DFT results

Ni substituting for Si in ScPd5Si in P4/mmm (1 in 4) was studied in DFT-PBEsol, where its density of states within about 0.4 eV of the Fermi level equals 0.570 states/eV per atom, its spin polarisation near the Fermi level equals -9.53 %, its net spin moment of the cell equals 0.692 μB and its largest spin moment on one atom equals 0.456 μB.

Within PBEsol+DMFT, a neutral Fe vacancy in Ba3LaFe2O9 in P-3m1 (30-atom cell) is found to have a largest lasting moment of a d shell in the paramagnet of 3.012 μB and a largest instantaneous moment of a d shell of 3.261 μB.

A (11-20)-cut slab of SnIn$_2$SrO$_6$ (approximately 11 Å thick, indexed in the ordered unit cell, with Se on the outermost O sites) was studied in HSEsol, where its electron affinity equals 4.4 eV.

Within DFT-HSE06, Pd3In in P63/mmc (remark: doubtful: it includes the strain energy of another functional's geometry) is found to have an energy of formation of -0.6 eV/atom. When Pd3In (I4/mmm) is measured, the formation enthalpy is -212.6 kJ/mol (powder, 320 K, liquid-tin solution calorimetry).

A 2D sheet of rhombohedral indium(II) selenide (1L) was studied in r2SCAN+D4, where its electron affinity equals 4.2 eV. Experiment gives InSe (layered, R3m) an electron affinity of 4.45 eV (few layers).

Within r2SCAN-L, the Te$_{Se}$ defect (site 2 of 5) in Sn$_4$TaSe$_{10}$ in P-3m1 (1 out of 30) (remark: doubtful) is found to have a density of states within about 0.4 eV of the Fermi level of 0.209 states/eV per atom.

Within MS-B86bl, Ca$_4$Zn$_2$N$_2$BiSb in Pm (remark: doubtful: it includes the strain energy of another functional's geometry) is found to have an energy of mixing from Ca2ZnNBi and Ca2ZnNSb in the P21/m structure of 1.245 meV/atom.

Within DFT-HSE06, the Pt$_{Rh}$ defect in RhBiF$_6$ in R-3 (1 out of 4) is found to have a substitution energy of 2.6 eV.